DFT-PBEsol predicts that Cu3CdO4 [Pm, monoclinic] (P = 10 GPa) has a volume of 11.0 Å³ per atom.
PET-OMat-S (machine-learned potential) predicts that ordered SnS0.5Se0.5 [Pmm2, orthorhombic] (ε_[010] = -0.5%, uniaxial) has a volume of 26.7 Å³ per atom.
DFT-PBEsol gives CsRbPb2Br6 [P4/mmm] a volume of 40.3 Å³ per atom.
PET-OMAD-S (machine-learned potential) gives Pb2SO5 [C2/m, monoclinic] (under biaxial strain of +2% in the (001) plane) a volume of 15.9 Å³ per atom. In experiments on unstrained Pb2SO5 (C2/m), the volume is 15.61 Å³/atom (diffraction).
DFT-r2SCAN predicts that ordered Hf0.5Zr0.5N [P-6m2, hexagonal] (ε_[0001] = -1%, uniaxial) has a volume of 11.7 Å³ per atom.
DFT-r2SCAN gives Li5SbO5 [C2/m, monoclinic] a volume of 9.6 Å³ per atom. Experimentally, it has a volume of 9.64 Å³/atom (diffraction).
DFT-r2SCAN predicts that ZrGeSi2O8 [P3m1, trigonal] has a volume of 20.7 Å³ per atom.
PBE+D3(BJ) predicts that t-Se (under biaxial strain of -0.8% in the (10-10) plane) has a volume of 24.1 Å³ per atom. In experiments on unstrained Se (P3121), the volume is 27.26 Å³/atom (diffraction).